Simulation summary

BaNiAtO6 in C2, monoclinic; r2SCAN+U (remark: without LO-TO splitting); highest phonon wavenumber at q = 0 (without LO–TO splitting): 654 cm^-1
SmZrF7 in P2_1, monoclinic; r²SCAN (remark: without LO-TO splitting); highest phonon wavenumber at q = 0 (without LO–TO splitting): 633 cm^-1
ZnCrO(PO4) in C2/c, monoclinic; r2SCAN+U (remark: without LO-TO splitting); highest phonon wavenumber at q = 0 (without LO–TO splitting): 1087 cm^-1
CsYMo2O8 in P2/c, monoclinic; r²SCAN (remark: without LO-TO splitting); highest phonon wavenumber at q = 0 (without LO–TO splitting): 970 cm^-1
LaCrO4 in I4_1/amd, tetragonal; r2SCAN+U (remark: without LO-TO splitting); highest phonon wavenumber at q = 0 (without LO–TO splitting): 867 cm^-1
Sc2VMoO6 in R3; r2SCAN+U (remark: without LO-TO splitting); highest phonon wavenumber at q = 0 (without LO–TO splitting): 649 cm^-1
Fe4Ga in I4/m, tetragonal; r²SCAN (remark: has imaginary modes; without LO-TO splitting); highest phonon wavenumber at q = 0 (without LO–TO splitting): 277 cm^-1
ordered Sb2Te1.5Se1.5 in Cm, monoclinic; r2SCAN+rVV10 (remark: without LO-TO splitting); highest phonon wavenumber at q = 0 (without LO–TO splitting): 190 cm^-1
AgCuZnSiTe4 in I-4; r2SCAN+rVV10 (remark: without LO-TO splitting); highest phonon wavenumber at q = 0 (without LO–TO splitting): 345 cm^-1
BaSr7Ti8O24 in Pm-3m, cubic; r²SCAN (remark: has imaginary modes; without LO-TO splitting); highest phonon wavenumber at q = 0 (without LO–TO splitting): 830 cm^-1
Ag(NO3)2 in P2_1/c, monoclinic; r2SCAN+rVV10 (remark: without LO-TO splitting); highest phonon wavenumber at q = 0 (without LO–TO splitting): 1503 cm^-1
TiRhSn in Cm, monoclinic; r²SCAN (remark: without LO-TO splitting); highest phonon wavenumber at q = 0 (without LO–TO splitting): 260 cm^-1
Fe2(HPO3)F2 in Pnma; r2SCAN+U (remark: without LO-TO splitting); highest phonon wavenumber at q = 0 (without LO–TO splitting): 2566 cm^-1
Zn2NBr in Pna21; r²SCAN (remark: without LO-TO splitting); highest phonon wavenumber at q = 0 (without LO–TO splitting): 719 cm^-1
C4H7CuNO5 in P2_1/c, monoclinic; r2SCAN+rVV10 (remark: without LO-TO splitting); highest phonon wavenumber at q = 0 (without LO–TO splitting): 3457 cm^-1
Sn2P2S6 in P21/c; r²SCAN (remark: without LO-TO splitting); highest phonon wavenumber at q = 0 (without LO–TO splitting): 583 cm^-1
BaAu2SiS4 in I222, orthorhombic; r2SCAN+rVV10 (remark: without LO-TO splitting); highest phonon wavenumber at q = 0 (without LO–TO splitting): 507 cm^-1
perovskite-type LaRh3B; r²SCAN (remark: without LO-TO splitting); highest phonon wavenumber at q = 0 (without LO–TO splitting): 450 cm^-1
Sr4TiRuO8 in Cmmm, orthorhombic; PBEsol+U (remark: without LO-TO splitting); highest phonon wavenumber at q = 0 (without LO–TO splitting): 807 cm^-1
Tl4CdV5O15Cl in P4, tetragonal; r²SCAN (remark: without LO-TO splitting); highest phonon wavenumber at q = 0 (without LO–TO splitting): 1044 cm^-1
Ho3(SeO3)4F in P6_3mc, hexagonal; r²SCAN (remark: has imaginary modes; without LO-TO splitting); highest phonon wavenumber at q = 0 (without LO–TO splitting): 888 cm^-1
Mg2Cd3Se5 in I-4m2; r2SCAN+rVV10 (remark: without LO-TO splitting); highest phonon wavenumber at q = 0 (without LO–TO splitting): 320 cm^-1
FeInVF6 in C2, monoclinic; r2SCAN+U (remark: has imaginary modes; without LO-TO splitting); highest phonon wavenumber at q = 0 (without LO–TO splitting): 502 cm^-1
HoHSe in P-6m2; r²SCAN (remark: without LO-TO splitting); highest phonon wavenumber at q = 0 (without LO–TO splitting): 1105 cm^-1
Cd2Sb2O7 in Imma; r²SCAN (remark: without LO-TO splitting); highest phonon wavenumber at q = 0 (without LO–TO splitting): 872 cm^-1
In2VO5 in Pna21; PBEsol+U (remark: without LO-TO splitting); highest phonon wavenumber at q = 0 (without LO–TO splitting): 769 cm^-1
FeTaO4 in P2/c, monoclinic; r2SCAN+U (remark: without LO-TO splitting); highest phonon wavenumber at q = 0 (without LO–TO splitting): 822 cm^-1
NaSmTe2 in R-3m, rhombohedral; r2SCAN+rVV10 (remark: without LO-TO splitting); highest phonon wavenumber at q = 0 (without LO–TO splitting): 162 cm^-1
NaAgO in I4/mmm; r²SCAN (remark: without LO-TO splitting); highest phonon wavenumber at q = 0 (without LO–TO splitting): 513 cm^-1
T2-MgAl2C2 in P-3m1; r²SCAN (remark: without LO-TO splitting); highest phonon wavenumber at q = 0 (without LO–TO splitting): 659 cm^-1
pyrochlore Y2Ir2O7; r²SCAN (remark: without LO-TO splitting); highest phonon wavenumber at q = 0 (without LO–TO splitting): 677 cm^-1; vs experiment: highest zone-centre phonon 700 cm⁻¹ (polycrystal, 295 K, Raman scattering)
Sr(BH4)2 in Pbcn, orthorhombic; r²SCAN (remark: without LO-TO splitting); highest phonon wavenumber at q = 0 (without LO–TO splitting): 2456 cm^-1